DFT results

PBEsol run on Li6CoMnN4 (I222, orthorhombic), -0.75% (001) biaxial strain (remark: doubtful) finished: mean density of states in a window of roughly ±0.4 eV centred on E_F = 0.394 states/eV per atom, ΔE vs. the undeformed cell = 1.216 meV per atom, mean in-plane normal stress in the tension-positive convention = -2.587 GPa
PET-MAD-S 1.6 (machine-learned potential) run on 21R-SiC (R3m), +2% biaxial strain in the (0001) plane finished: ΔE vs. the undeformed cell = 13.74 meV per atom, mean in-plane normal stress in the tension-positive convention = 10.25 GPa
rev-vdW-DF2 run on TaNbTe4 (P-6m2, hexagonal) finished: a-axis length = 3.662 Å, c-axis length = 13.88 Å, density = 8.075 g/cm³, mean NN distance = 2.805 Å, minimum first-shell distance around Ta = 2.804 Å, distance from tantalum to the furthest atom in its first coordination sphere = 2.804 Å
vdW-DF-cx run on Fe3Ni4Hg (Pmmm, orthorhombic), +1.6% (001) biaxial strain finished: mean density of states in a window of roughly ±0.2 eV centred on E_F = 0.805 states/eV per atom, spin polarisation near the Fermi level = -55.44 %, max. atomic spin moment m_s = 2.832 μ_B
PBEsol run on PbCdSeTe (R3m) finished: bulk modulus K = 54 GPa
PBE run on Hg2Mg2S3Se (P3m1) (remark: doubtful: the gap is so narrow that the bands may be crossed or inverted) finished: theoretical lowest direct band-gap energy E_dir = 0.031 eV
RPBE run on HfSi2N4 (I-42d, tetragonal) finished: volume per atom = 11 Å3/atom
PBEsol run on GeSc2SeTe3 (Imm2, orthorhombic), -1.5% (100) biaxial strain finished: distance from scandium to the furthest atom in its first coordination sphere = 2.936 Å, (100) out-of-plane strain = 0.282 %
HSE06 run on Fe2OSe (P4/mmm, tetragonal) (remark: not the ground state) finished: max. atomic spin moment m_s = 3.610 μ_B
PBE run on Co2Ni2GeSi (P-6m2, hexagonal), lattice fixed to that of Pd2Ni2GeSi finished: total magnetic moment per atom = 0.3 Bohr magnetons per atom
PBE+D3 run on cubic BAs finished: volume per atom = 14 Å3/atom; vs measured: volume 13.63 Å³/atom (diffraction)
PBEsol run on In3Al2P3As2 (Imm2, orthorhombic) finished: density = 4.390 g/cm³, mean NN distance = 2.467 Å, a-axis length = 4.084 Å, lattice parameter b = 4.105 Å, c-axis length = 28.93 Å, average of the 4 shortest interatomic distances from the In site = 2.560 Å
r2SCAN run on TaSi3C4 (P3m1, trigonal), uniaxial strain ε = +0.8% along [0001] finished: mean density of states in a window of roughly ±0.2 eV centred on E_F = 0.301 states/eV per atom
PBE+U run on gurimite (Ba3V2O8) finished: volume per atom = 16 Å3/atom; vs measured: volume 15.79 Å³/atom (diffraction)
PBE run on WSiO4 (Pnc2, orthorhombic) finished: volume per atom = 10 Å3/atom
mBJ run on MnNiTi2O6 (R3) finished: max. atomic spin moment m_s = 4.500 μ_B